First-principles data

| Compound | Space group | System | Functional | Volume [Å³/atom] | experiment |
|---|---|---|---|---|---|
| GaBP2 | R3m | (0001) biaxial strain, ε = +1% | r²SCAN | 16 | - |
| Ba2Tl2O5 | Ima2 | -2.4% biaxial strain in the (001) plane | r²SCAN | 18 | unstrained Ba2Tl2O5 (Pnma): volume = 18.17 Å³/atom (diffraction) |
| Tl2Fr2I3Br | Pm | - | rVV10 | 49 | - |
| Al3Ga2InAs6 | P3m1 | (0001) biaxial strain, ε = +1.5% | r²SCAN | 24 | - |
| B2 GaCo | - | at 3 gigapascals | r²SCAN | 11 | GaCo (Pm-3m) at ambient pressure: volume = 11.98 Å³/atom (diffraction) |
| WMoIrCo | Pmmm | +2.4% biaxial strain in the (001) plane | HISS | 14 | - |
| LiLuC2O6 | R-3 | +1.6% uniaxial strain along [0001] | r²SCAN | 10 | - |
| Sc2Ga2BN5 | Imm2 | - | GGA-PBEsol | 11 | - |
| Sr2MgTeO6 | C2/m | - | r²SCAN | 12 | - |
| N2O | Pnma | at 4 gigapascals | PET-OMAD-S+D3(BJ) (machine-learned potential) | 11 | - |
| Al2CuAgSe4 | I-42m | - | HSE06 | 23 | - |
| CuLaY2 | P4mm | - | GGA-PBEsol | 27 | - |
| TaGe2 | I4/mcm | - | GGA-PBEsol | 18 | TaGe2 (P6222): volume = 15.79 Å³/atom (diffraction) |
| Ru3V | P63/mmc | - | r²SCAN | 13 | - |
| Zn4Pt2Ba | I4/mmm | - | MACE-MPA-0 (machine-learned potential) | 18 | - |
| Ag2Sc3 | P-3m1 | - | r²SCAN | 22 | - |
| Li2PtSb | F-43m | - | r²SCAN | 16 | - |
| ScZrLa2Ge2 | Immm | at 4 gigapascals | r2SCAN+D3(BJ)-ATM | 24 | - |
| full-Heusler AuBa2Sb | - | (001) biaxial strain, ε = +3% | LDA | 34 | - |
| Cd4Sr4SiGe3 | I4mm | - | r2SCAN+SOC | 26 | - |
| NaH3N3C3O3Cl | R3m | (0001) biaxial strain, ε = -1.5% | GGA-PBEsol | 14 | - |
| AgCuHgPbSe4 | I-4 | - | GGA-PBEsol | 26 | - |
| Ba2BiTaO6 | C2/m | +1% uniaxial strain along [001] | r²SCAN | 16 | - |
| double perovskite InNaRb2F6 | - | - | WC | 17 | - |